Ba5Pb11F32 (space group Pm) by PBE0 -> computed minimum vertical gap between the valence and conduction bands 6.80 eV, mass per unit volume 7.21 g/cm^3, decomposition energy (negative if stable) 20 meV atom⁻¹
CsCl-type CsBr (space group Pm-3m) by r2SCAN+rVV10 -> elastic shear modulus 11 GPa, tensile modulus 28 GPa; vs measured: shear modulus = 8.6 GPa, Young's modulus = 23 GPa (cubic, 293 K, polycrystal average from single-crystal data)
tetragonal SnHgCu$_2$Te$_4$ (space group I$\bar{4}$2m) by DFT-HSE06 -> computed minimum vertical gap between the valence and conduction bands 0.36 eV
alpha-Na$_2$S$_2$ by DFT-r2SCAN -> net spin moment 0.0 μ_B/atom
hexagonal Pt$_{11}$Ca$_3$B$_4$ (space group P6/mmm), without spin polarization by DFT-r2SCAN -> computed band gap E$_g$ 0.0 eV
orthorhombic Fe$_2$CeB$_6$ (space group Immm) by DFT-r2SCAN -> heat of formation -0.5 eV atom⁻¹
HP-Bi$_2$O$_3$ by r2SCAN+rVV10 -> computed band gap E$_g$ 2.0 eV; vs measured: Bi2O3 (phase not stated): band gap = 2.8 eV (300 K, direct)
cubic TiFeCsO$_4$ (space group F$\bar{4}$3m) by r2SCAN+U+rVV10 -> heat of formation -2.4 eV atom⁻¹
monoclinic V$_2$NaF$_6$ (space group C2/m) by r2SCAN+rVV10 -> heat of formation -3.2 eV atom⁻¹
orthorhombic Fe$_4$Sr$_4$O$_{11}$ (space group Cmmm) by DFT-r2SCAN -> largest local moment 3.68 μ_B, saturation magnetization 0.00 T, ferromagnetic stabilization energy relative to the lowest competing magnetic order -166 meV per magnetic atom; vs measured: ordered moment = 3.55 μB (orthorhombic oxygen-vacancy-ordered perovskite, powder, for Fe, neutron diffraction)
orthorhombic Nb$_2$CsCl$_7$ (space group Fdd2) by DFT-HSE06 -> largest local moment 0.82 μ_B, saturation magnetization 0.00 T
half-Heusler SnGaLi (space group F$\bar{4}$3m) by DFT-HSE06 -> computed minimum vertical gap between the valence and conduction bands 0.43 eV
rhombohedral LuLiO$_2$ (space group R$\bar{3}$m) by DFT-PBE -> heat of formation -2.8 eV atom⁻¹
monoclinic Zr$_2$SbSe$_5$I (space group C2/m) by r2SCAN+rVV10 -> net spin moment 0.0 μ_B/atom
orthorhombic TiKF$_5$ (space group Imma) by DFT-PBEsol -> heat of formation -3.3 eV atom⁻¹
orthorhombic Mn$_4$Si (space group Cmcm) by DFT-r2SCAN -> net spin moment 0.0 μ_B/atom
monoclinic ZnNaKTe$_2$ (space group C2/m) by DFT-PBE -> heat of formation -0.8 eV atom⁻¹
triclinic Fe$_2$Na$_3$O$_5$ (space group P1) by r2SCAN+U -> heat of formation -1.7 eV atom⁻¹
hexagonal ZnLaGe (space group P6$_3$/mmc) by DFT-PBE -> volume per atom 23 Å3/atom
cubic MgNd$_2$SiO$_6$ (space group Fm$\bar{3}$m), without spin polarization by DFT-PBE -> incompressibility 183 GPa
Cs2SnSiTe4 (space group I-42m) by r2SCAN+rVV10 -> volume per atom 39 Å3/atom
hexagonal LiB$_4$N$_4$ (space group P$\bar{6}$m2) by DFT-PBE -> elastic shear modulus 94 GPa, tensile modulus 228 GPa
Mn5Si3-type Y$_5$Si$_3$ by DFT-PBE -> heat of formation -0.7 eV atom⁻¹
monoclinic Re$_2$O$_5$ (space group C2/c) by DFT-PBE -> volume per atom 11 Å3/atom